When L12-ordered Fe3Pt (+1.2% biaxial strain in the (001) plane) is calculated with MACE-MPA-0 (machine-learned potential), the volume is 13 Å³/atom. When unstrained Fe3Pt (Pm-3m) is measured, the volume is 14.49 Å³/atom (diffraction).

When MnVNP in Cc, monoclinic (+1.6% biaxial strain in the (001) plane) is calculated with LDA, the volume is 11 Å³/atom.

When rock-salt CdTe is calculated with PBE, the volume is 29 Å³/atom. In the lab, CdTe (F-43m) shows a volume of 34.01 Å³/atom (diffraction).

We ran PBE+D3(BJ) on Mo2VReS8 in P-6m2 (+1% biaxial strain in the (0001) plane) and found that its volume is 17 Å³/atom.

We ran PBEsol on Pb3SnTi2O9 in P4mm, tetragonal and found that its volume is 13 Å³/atom.

When Ti3Ta2Al11 in P4mm, tetragonal is calculated with PBE, the volume is 16 Å³/atom.

When HfO2 in Pca21, orthorhombic (at 7.5 GPa) is calculated with MACE-MPA-0 (machine-learned potential), the volume is 11 Å³/atom. In the lab, HfO2 (P21/c) at ambient pressure shows a volume of 11.53 Å³/atom (diffraction).

We ran PBE+D3(BJ) on Hf3Te4 in R-3m, rhombohedral and found that its volume is 27 Å³/atom.

When GaAlAs2 in P3m1, trigonal is calculated with LDA, the volume is 22 Å³/atom.

We ran r²SCAN on MgSr2TeO6 in P4/mmm (at 6 GPa) and found that its volume is 12 Å³/atom.

We ran PBE on delafossite LuAgO2 and found that its volume is 16 Å³/atom.

When ZnPtF6 in R-3, rhombohedral is calculated with PET-OMat-S (machine-learned potential), the volume is 13 Å³/atom. Measurements on ZnPtF6 (R-3) find a volume of 12.37 Å³/atom (diffraction).

When GeSiO4 in P63, hexagonal (-3% biaxial strain in the (0001) plane) is calculated with rigid-ion Morse (force field), the volume is 18 Å³/atom.

When Cd3InGaO6 in R3m, rhombohedral is calculated with PBEsol, the volume is 14 Å³/atom.

We ran PBE on RuNbO4 in Cmmm (+1% biaxial strain in the (001) plane) and found that its volume is 12 Å³/atom.

When rock-salt LaS is calculated with SCAN, the volume is 25 Å³/atom. When it is measured, the volume is 24.24 Å³/atom (diffraction).

When In5AlP6 in P3m1 is calculated with GFN1-xTB (tight binding), the volume is 26 Å³/atom.

When Nb2CN in R-3m, rhombohedral (+1% biaxial strain in the (10-10) plane) is calculated with PBEsol, the volume is 11 Å³/atom.

When w-BN in P63mc, hexagonal is calculated with GFN1-xTB (tight binding), the volume is 6 Å³/atom. In the lab, BN (F-43m) shows a volume of 5.91 Å³/atom (diffraction).

When Au2HgSn in P-6m2, hexagonal is calculated with MACE-MPA-0 (machine-learned potential), the volume is 24 Å³/atom.

When Ca2ZrTiO6 in P4/mmm, tetragonal is calculated with AM05 (remark: doubtful), the volume is 13 Å³/atom.

We ran bond-order (force field) on Cd2ZnTe3 in Cm (Imm2 order) and found that its volume is 32 Å³/atom.

When Hf2GeSiO8 in I-4, tetragonal is calculated with PBEsol, the volume is 10 Å³/atom.

When Na6Ni5Ag2O10 in Cm, monoclinic is calculated with PBE+U, the volume is 14 Å³/atom.